cadmium thiogallate (CdGa2S4), r2SCAN-optimized structure; CAM-B3LYP; theoretical band gap 5.97 eV [expt.: band gap = 3.4 eV (indirect, optical absorption)]
Rb2CuVS4 [Fddd, no. 70], based on the r²SCAN-rVV10 crystal structure; G0W0 from PBE; theoretical band gap 2.57 eV
La2ZrS5 [Pnma, no. 62], r2SCAN-optimized structure; LAK; theoretical band gap 1.70 eV
AsSeI [P21/c, no. 14], based on the r²SCAN-rVV10 crystal structure; PBE0 (remark: it relaxed far from the starting structure); theoretical band gap 2.71 eV
Ba3ThSe7 [Imm2, no. 44], based on the r²SCAN-rVV10 crystal structure; G0W0 from PBE; theoretical band gap 2.15 eV
rock-salt RbH [Fm-3m, no. 225]; RPBE; theoretical band gap 3.19 eV [expt.: optical gap = 4.91 eV (at an unstated temperature, by optical transmission)]
Ba3P3O10Cl [Pca21, no. 29]; optB88-vdW; theoretical band gap 5.29 eV
scheelite-type SrMoO4 [I41/a]; HSE06+D3; theoretical band gap 5.40 eV
In4Te3 [Pnnm, no. 58]; HSE06; theoretical band gap 0.62 eV [expt.: band gap = 0.48 eV (In4Se3 type, orthorhombic, direct)]
Cs2Ag2TiS4 [P42/mcm], on the r2SCAN+rVV10 structure; CAM-B3LYP; theoretical band gap 5.04 eV [expt.: band gap = 2.44 eV (optical absorption)]
CaPtO3 [Cmcm]; r2SCAN, corrected for spin-orbit coupling; theoretical band gap 1.71 eV
RbTbSe2 [R-3m, no. 166]; r2SCANh (remark: 4f levels left out); theoretical band gap 2.83 eV